Calculated properties

Ti2CGe MAX phase by PBEsol => V/N 13 Å³ per atom
HfFeSi [Pnma] by PET-OMAD-S (machine-learned potential) => bulk modulus K 179 GPa
B2 RuAl [Pm-3m] by PBEsol => DOS within ~0.2 eV of E_F 0.773 states/eV per atom, intraband plasma frequency ω_p (isotropic average) 7.868 eV, ρ_0λ averaged over transport directions 5.527 10⁻¹⁶ Ω m²
TaMoN2 [P-6m2] by r2SCAN => resistivity–mean free path product in the basal plane 9.075 10⁻¹⁶ Ω m², out-of-plane (c-axis) ρλ product 8.341 10⁻¹⁶ Ω m²
TlH3 [Pm-3m] by PBEsol => ρ 5.822 g/cm^3, average nearest-neighbour interatomic distance 1.948 Å, a-axis lattice constant 3.896 Å, average Tl-site bond length (6 nearest neighbors) 1.948 Å
cristobalite-type BPO4 [I-4] by PET-OMAD-S (machine-learned potential) => V/N 11 Å³ per atom [measured: volume 10.38 Å³/atom (diffraction)]
wurtzite ZnO [P63mc], +2.4% biaxial strain in the (0001) plane by PBEsol (remark: without LO-TO splitting) => highest optical phonon frequency at Γ 509 cm^-1 [measured: unstrained ZnO (P63mc): highest zone-centre phonon 551.7 cm⁻¹ (single crystal, 10 K, inelastic neutron scattering)]
TiF2 [Fm-3m] by PBEsol => calculated E_gap 0.2 eV
CdHgS2 [P-4m2] by PBE0 => calculated minimum direct band gap 1.668 eV
Pt2Al3 [P-3m1], pressurized to 20 GPa by PBEsol => V/N 14 Å³ per atom
NaInO2 [R-3m], uniaxial strain ε = -0.5% along [0001] by PBEsol => energy difference ΔE with respect to the unstrained lattice 0.181 meV per atom, longitudinal stress in uniaxial tension (+) or compression (−) -0.656 GPa
Nb2Zr2CN [P4mm] by PET-MAD-S 1.6 (machine-learned potential) => ΔE_f -0.7 eV per atom
MgCdTe2 [P-4m2] by PET-OMAD-S (machine-learned potential) => V/N 34 Å³ per atom
C54-TiSi2 by PBEsol => electron-phonon coupling strength λ 0.272, mean free path l_e of conduction electrons at 300 K 12.36 nm
rock-salt CaS, under biaxial strain of -0.75% in the (001) plane by GW (G₀W₀@PBE) => calculated minimum direct band gap 4.908 eV [measured: unstrained CaS (Fm-3m): smallest direct gap 5.34 eV]
BAlN2 [P-4m2] by PBEsol => V/N 8 Å³ per atom
ZnGeN2 [R-3m] by PBE+D3(BJ) => ΔE_f -0.1 eV per atom
InAl2NAs2 [I-4m2], under biaxial strain of +2% in the (001) plane by PBEsol => lowest optical phonon frequency at Γ (imaginary shown as negative) 55.92 cm^-1
wurtzite AlN [P63mc], pressurized to 4.5 GPa by PBEsol => volume strain ε_V -2.119 %
Ta3TiC4 [I4/mmm] by PBEsol => calculated E_gap 0.0 eV
c-BN, uniaxial strain ε = -2% along [110] by HSE06 => calculated E_gap 5.6 eV [measured: unstrained BN (cubic, F-43m): band gap 6.0 eV]
RhCuAl2 [Fm-3m] by WC => calculated E_gap 0.0 eV
cubic Na2S, under biaxial strain of +3% in the (110) plane by PW91 => calculated minimum direct band gap 2.249 eV
TiWMoAl [F-43m] by PET-OMAD-S (machine-learned potential) (remark: without LO-TO splitting) => highest optical phonon frequency at Γ 339 cm^-1